When unstrained BaSe (Fm-3m) is measured, the band gap is 3.7 eV.
Q: What does HSEsol give for BaSe (space group Fm-3m) (on the lattice of BaS)?
A: The calculated energy band gap is 2.49 eV.

Task: estimate the rev-vdW-DF2 result for W2Mo2Se7Te (space group Pm) (-1.5% biaxial strain in the (100) plane).
Answer: calculated energy band gap 0.93 eV

Task: estimate the DFT (r2SCAN) result for Li2VO3 (space group Cc) (spins alternating (001) planes).
Answer: calculated energy band gap 0.75 eV

Experiment gives Bi2STe2 (R-3m) a band gap of 0.22 eV (polycrystal, from the Seebeck coefficient against temperature).
Q: What does RPBE+D3 give for Bi2STe2 (space group R3m)?
A: The calculated energy band gap is 0.63 eV.

As measured, unstrained Ba2OTe (P4/nmm) has an optical gap of 3.0 eV (approximate value).
Q: What does HSE06@PBE give for Ba2OTe (space group R-3m) (+1.5% biaxial strain in the (11-20) plane, other dimensions held)?
A: The calculated energy band gap is 1.75 eV.

Q: What does DFT (r2SCAN) give for HfSnS2Se2 (space group P3m1)?
A: The calculated energy band gap is 0.93 eV.

Q: What does HSE06@PBE give for InGaAl2O6 (space group R3) (-1.2% biaxial strain in the (10-10) plane)?
A: The calculated energy band gap is 5.09 eV.

Q: What does HSE06@PBE give for Ge2SiN4 (space group I-42d) (-3.6% biaxial strain in the (001) plane, other dimensions held)?
A: The calculated energy band gap is 4.74 eV.